Calculated properties

Formula, Space group, Case, Theory, Remark, Result, lab value
orthorhombic In₃AlP₃Sb, Amm2, -, LDA, -, volume 21 Å³ per atom, -
TaVO5, Pmm2, +1.5% shear strain between [010] and [001], GGA-PBE, -, mean electron effective mass 2.38 electron masses, -
tetragonal Ta₂Si (ditantalum silicide), I4/mcm, -, TPSS, -, calculated band gap 0.0 eV, "band gap 0 eV (metallic, no gap)"
tetragonal lead(II) titanate, -, (110) in-plane biaxial strain of -0.5%, PET-OMat-S (machine-learned potential), doubtful: it relaxed to a cell whose proportions differ from the given one's by over 8%, "energy relative to the unstrained cell 0.333 meV/atom; mean in-plane stress, positive in tension -0.763 GPa", -
Mg2ZnO3, P-3m1, "+2% biaxial strain in the (0001) plane, other dimensions held", GGA-PBEsol, doubtful, hole mass (harmonic mean over directions) 2.018 m_e, -
MoSe₂ (molybdenum(IV) selenide), -, 2D form, SCAN, -, ionization potential 5.5 eV, -
wurtzite aluminium arsenide, -, -, mBJ, -, calculated smallest direct gap 2.512 eV, "AlAs (zincblende, F-43m): smallest direct gap 3.14 eV (300 K, transmission)"
2H delafossite copper aluminum dioxide, -, -, MACE-MPA-0 (machine-learned potential), -, shear modulus (Hill average) 73.93 GPa; Young's modulus (Hill average) 193.4 GPa; elastic constant C11 277.9 GPa; elastic constant C12 86.51 GPa; elastic constant C13 85.54 GPa; elastic constant C33 484.6 GPa, -
monoclinic MgZn₃Se₄, Cm, -, MACE-MPA-0 (machine-learned potential), -, shear modulus (Hill average) 21.65 GPa; Young's modulus (Hill average) 57.13 GPa; Poisson's ratio (Hill average) 0.319; longitudinal speed of sound in a polycrystal 4.249 km/s; transverse speed of sound in a polycrystal 2.189 km/s; elastic Debye temperature 250.8 K, -
tetragonal rutile tin(IV) oxide, -, (110) in-plane biaxial strain of +2.4%, GGA-PBEsol, -, strain normal to the (110) plane -0.881 %, -
zinc-blende InSb, F-43m, -, GGA-PBE, doubtful, Vickers hardness (empirical estimate) 2.745 GPa; longitudinal speed of sound in a polycrystal 3.365 km/s; transverse speed of sound in a polycrystal 1.839 km/s; elastic Debye temperature 184.0 K, "Knoop hardness 220 kgf/mm² (25 g load, orientation-dependent), longitudinal speed of sound 3.7 km/s, transverse speed of sound 1.91 km/s (293 K), Debye temperature 202 K"
tetragonal Mn₆FePtN₂, P4/mmm, -, PET-OMat-S (machine-learned potential), -, bulk modulus 98 GPa, -
Heusler TiCo2Mn, Fm-3m, -, optB88-vdW, -, elastic Debye temperature 457.2 K, -
Ba2Sn, Pnma, +1.5% uniaxial strain along [001], RPBE, -, volume 46 Å³ per atom, -
AgZn3, P-6m2, +1.2% biaxial strain in the (0001) plane, r²SCAN, -, volume 15 Å³ per atom, -
zinc-blende GaP, F-43m, -2% uniaxial strain along [110], PW91, -, mean electron effective mass 0.31 electron masses, "GaP (F-43m): electron mass 0.25 m_e (n-type, cyclotron mass, B along [100], pulsed-field cyclotron resonance)"
monoclinic Sc₂AlIn₃N₆, C2/m, -, PET-OMAD-S (machine-learned potential), -, volume 11 Å³ per atom, -
MgZn3O4, I-42m, -1.5% biaxial strain in the (100) plane, GGA-PBE, -, "energy relative to the unstrained cell 1.790 meV/atom; mean in-plane stress, positive in tension -1.621 GPa", -
Sn4CSi3, Pmm2, -, PW91, -, density of states within about 0.2 eV of the Fermi level 0.163 states/eV per atom, -
β-trisilicon tetranitride, -, (10-10) in-plane biaxial strain of -1.5%, WC, -, calculated smallest direct gap 4.511 eV, "unstrained Si3N4 (c (cubic), Fd-3m): band gap 4.8 eV"
rock-salt ScN, Fm-3m, -, GGA-PBEsol, -, lattice constant a 4.465 Å; density 4.401 g/cm³; mean distance to the nearest neighbour 2.232 Å; shortest distance from N to its first shell of neighbours 2.232 Å; longest distance from N to its first shell of neighbours 2.232 Å, "a = 4.496 Å (NaCl type, 298 K), density 4.21 g/cm³ (cubic, theoretical (fully dense) density)"
rhombohedral CoPdSi₄, R-3m, -1% uniaxial deformation along [0001], r²SCAN, -, volume 14 Å³ per atom, -
orthorhombic Ta₂O₅ (ditantalum pentoxide), Cmmm, +3% uniaxial deformation along [100], GGA-PBEsol, -, lowest optical phonon at the zone centre (negative if imaginary) -84.51 cm⁻¹, -
tetragonal HfSiO₄ (hafnium(IV) silicate), P-42₁m, -, GGA-PBEsol, -, calculated band gap 3.1 eV, HfSiO4 (amorphous): band gap 6.0 eV
trigonal ScGe₂SbTe₅, P3m1, -, GGA-PBE, doubtful: it includes the strain energy of another functional's geometry, formation energy -0.4 eV per atom, -
orthorhombic Ge₃Si₅, Pmm2, (001) in-plane biaxial strain of +3%, GGA-PBEsol, -, longest distance from Ge to its first shell of neighbours 2.441 Å; strain normal to the (001) plane -2.515 %, -
orthorhombic HFeO₂, Pmn2₁, -, GGA-PBE, -, density of states within about 0.2 eV of the Fermi level 0.450 states/eV per atom; spin polarisation near the Fermi level -99.90 %; largest spin moment on one atom 0.843 μB, "HFeO2 (goethite, Pnma): ordered moment 3.8 μB (for Fe)"
CsWN2F, P4/mmm, -, PET-MAD-S 1.6 (machine-learned potential), -, formation energy -0.8 eV per atom, -
monoclinic LaTiFe₄Si₄, C2/m, +3% uniaxial deformation along [010], GGA-PBE, -, "density of states within about 0.2 eV of the Fermi level 0.869 states/eV per atom; energy relative to the unstrained cell 5.580 meV/atom; uniaxial stress, positive in tension 4.532 GPa", -
cubic NbMoCo₄, F-43m, +3% uniaxial deformation along [111], GGA-PBEsol, -, "density of states within about 0.2 eV of the Fermi level 1.760 states/eV per atom; energy relative to the unstrained cell 10.44 meV/atom; uniaxial stress, positive in tension 9.749 GPa", -
rock-salt potassium fluoride, -, -, r²SCAN, -, volume 19 Å³ per atom, volume 19.11 Å³/atom (diffraction)
trigonal LiAu₂, P-3m1, (0001) in-plane biaxial strain of +2.4%, GGA-PBEsol, -, lattice constant a 2.892 Å; lattice constant c 6.728 Å; density 13.66 g/cm³; mean distance to the nearest neighbour 2.692 Å; shortest distance from Li to its first shell of neighbours 2.692 Å; longest distance from Li to its first shell of neighbours 2.892 Å, -